We ran r2SCAN meta-GGA on Be2LiNa2KF8 [P-3m1, #164] and found that its volume is 11.2 Å³ per atom.
When cubic Ag3PO4 is calculated with r2SCAN meta-GGA, the volume is 13.6 Å³ per atom. Measurements on Ag3PO4 (P-43n) find a volume of 13.68 Å³/atom (diffraction).
When CrW2B6 [Cmcm, #63] is calculated with r2SCAN meta-GGA, the volume is 9.1 Å³ per atom.
We ran DFT (PBE) on BaB2OF6 [C2/c] and found that its volume is 15.2 Å³ per atom.
We ran r²SCAN+rVV10 on ordered InBr0.25Cl0.75 [R3, #146] and found that its volume is 29.5 Å³ per atom.
When Cu2Ca5O4Cl6 [I4/mmm, #139] is calculated with r²SCAN+rVV10, the volume is 18.7 Å³ per atom.
We ran r²SCAN+rVV10 on InTlRb2Te4 [I-42m, #121] and found that its volume is 36.4 Å³ per atom.
We ran r2SCAN meta-GGA on Bi2AuRb5 [C2/m, #12] and found that its volume is 46.4 Å³ per atom.
When SnS2C2N2 [P-1, #2] is calculated with r²SCAN+rVV10, the volume is 19.5 Å³ per atom. When SnS2C2N2 (P-1) is measured, the volume is 19.85 Å³/atom (diffraction).
When Fe2Sr2LiN3 [C2/c, #15] is calculated with r2SCAN meta-GGA, the volume is 15.3 Å³ per atom.
We ran r²SCAN+rVV10 on Tl2PtI2Cl4 [I4/mmm] and found that its volume is 29.2 Å³ per atom.
We ran r2SCAN meta-GGA on Mn5As3 [P63/mcm, #193] and found that its volume is 16.4 Å³ per atom.
We ran r2SCAN meta-GGA on Pb2Tl4Rh3 [I4/mcm, #140] and found that its volume is 21.7 Å³ per atom.
We ran DFT (PBE) on SnPt5 [P-3m1, #164] and found that its volume is 16.4 Å³ per atom.
When ordered Rb0.6Na0.4H [Immm, #71] is calculated with r2SCAN meta-GGA, the volume is 20.1 Å³ per atom.
When ordered Ba1.5Sr7.5Ni [R3m, #160] is calculated with r2SCAN meta-GGA, the volume is 52.4 Å³ per atom.
When HfZnCs2Te4 [I-42m, #121] is calculated with DFT (PBE), the volume is 39.8 Å³ per atom.
We ran r²SCAN+rVV10 on Cs2AgCrI6 [R-3m] and found that its volume is 38.5 Å³ per atom.
When PtOsTb6 [P21/m, #11] is calculated with r2SCAN meta-GGA, the volume is 27.1 Å³ per atom.
We ran r²SCAN+U on Tc2RuCrSr4O12 [P4/m, #83] and found that its volume is 12.1 Å³ per atom.
When LiSbO3 [C2/m] is calculated with HSE06 hybrid DFT, the volume is 11.9 Å³ per atom. Experiment gives LiSbO3 (Pnna) a volume of 10.78 Å³/atom (diffraction).
When FeMnNiO4 [Imma, #74] is calculated with r²SCAN+rVV10, the volume is 10.1 Å³ per atom.
We ran r2SCAN meta-GGA on AuTbGe2 [Immm, #71] and found that its volume is 20.5 Å³ per atom.
We ran r²SCAN+rVV10 on Gd3NaAs2S2 [R-3m, #166] and found that its volume is 24.1 Å³ per atom.